Simulation summary

HSE06 predicts that Mo$_\text{Nb}$ in Nb$_{2}$Ta$_{6}$CN$_{3}$ [#10] (substitution level 1/4) has a mean density of states in a window of roughly ±0.4 eV centred on E$_{F}$ of 0.317 states/eV per atom. r²SCAN+SOC predicts that ordered In$_{0.5}$Al$_{0.5}$P$_{0.5}$Sb$_{0.5}$(001) surface [#11] (d$_{slab}$ = 9.7 Å) has a workfunction of 4.38 eV. HSE06 gives Lu$_\text{Y}$ (next to 4 Pt and 8 Si) in PtY$_{2}$Si$_{3}$ [#69] (substitution level 1/8) a mean density of states in a window of roughly ±0.4 eV centred on E$_{F}$ of 0.294 states/eV per atom. HSE06 gives Rh$_{2}$IrW [#38] a mean density of states in a window of roughly ±0.4 eV centred on E$_{F}$ of 0.518 states/eV per atom. optB88-vdW predicts that neutral v$_\text{Sn}$ (next to 1 Ni, 4 Pd and 4 Sn) in Sn$_{6}$NiPd$_{3}$ [#14] (pure-element reservoirs, 40-atom supercell) (remark: doubtful: it includes the strain energy of another functional's geometry) has a defect formation energy of 0.67 eV. r²SCAN+SOC predicts that As$_\text{Pd}$ in pyrite-type PdSe$_{2}$ (substitution level 1/8) (remark: doubtful: it includes the strain energy of another functional's geometry) has a ΔE$_{sub}$ of 1.48 eV. r2SCAN gives the (100) surface of Mg4Zr5 [I4/mmm] (9.4 Å film) an E$_{surf}$ of 1.58 J m-2. GW (G0W0 from r²SCAN) predicts that the (110) surface of LiMgN [F-43m] (7.0 Å film) has a computed energy gap of 2.89 eV. As measured, bulk LiMgN (alloy, Fm-3m) has a band gap of 3.3 eV.